Simulation summary

compound	space group	case	functional	remark	result	observed
ordered Zr0.5Ti0.5VN2	P2/m, monoclinic	ε_biax = -2.4% in the (001) plane	r2SCAN	doubtful	cell volume per atom 9 Å^3/atom	-
ordered Hg0.5Zn0.5Se0.25S0.25Te0.5	P3m1, trigonal	uniaxial strain ∥ [0001]: -1.5%	CHGNet 0.3.0 (machine-learned potential)	-	cell volume per atom 29 Å^3/atom	-
Cs2NaI3	P-3m1, trigonal	-	LAK	-	reciprocal of the direction-averaged inverse hole effective mass 1.401 m_0	-
Sc4Al3N7	R-3m, rhombohedral	R-3m-ordered, unlike-pair fraction 14%	SCAN	doubtful: it includes the strain energy of another functional's geometry	ΔEf -1.8 eV atom⁻¹	-
LaNiSi	I41md	-1% biaxial strain in the (001) plane	PBEsol	-	calculated energy band gap 0.0 eV	unstrained LaNiSi (I41md): band gap 0 eV (a metal, no gap)
W3ReO12	Cm	at 5 GPa	PET-MAD-S 1.6 (machine-learned potential)	-	cell volume per atom 13 Å^3/atom	-
Mg10TlIn	C2, monoclinic	ε_biax = -2.4% in the (001) plane	r2SCAN	doubtful	strain energy 6.272 meV/atom	-
PbHfO3	I4/m	-	MS2	doubtful: it includes the strain energy of another functional's geometry	ΔEf -2.6 eV atom⁻¹	-